## CsPbClI2 (Pmmm), at 2 GPa
WC results
mean atomic volume: 38.1 Å³/atom

## Nb4TaN5 (R-3m)
MACE-MPA-0 (machine-learned potential) results
mean atomic volume: 11.0 Å³/atom

## Ga3P2As (P3m1, #156), at 8 GPa
PBEsol results
mean atomic volume: 19.2 Å³/atom

## BiVO4 (Cmmm, #65)
PET-MAD-S 1.6 (machine-learned potential) results
mean atomic volume: 12.8 Å³/atom
lab value: BiVO4 (Pbcn): volume 13.44 Å³/atom (diffraction)

## Sc2AlN3 (P-3m1, #164)
PBE results
mean atomic volume: 10.5 Å³/atom

## ordered PbSe0.5Te0.5 (R-3m, #166)
PET-OMAD-S (machine-learned potential) results
mean atomic volume: 30.9 Å³/atom

## Cd6S5Se (Cm, #8), +1% biaxial strain in the (001) plane
MACE-MPA-0 (machine-learned potential) results
mean atomic volume: 27.1 Å³/atom

## W2MoSi6 (C222), +2% biaxial strain in the (001) plane
RPBE results
mean atomic volume: 14.1 Å³/atom

## Sc5YN6 (C2/m, #12), +3% uniaxial strain along [100]
PBEsol results
mean atomic volume: 11.9 Å³/atom

## ordered Sn0.25Ge0.75 (C2/m, #12)
PBE results
mean atomic volume: 26.8 Å³/atom

## In3As2Sb (P3m1)
LDA results
mean atomic volume: 29.6 Å³/atom

## Sc2LuAlO6 (P-6m2, #187), +3% uniaxial strain along [0001]
PET-OMat-S (machine-learned potential) results
mean atomic volume: 12.4 Å³/atom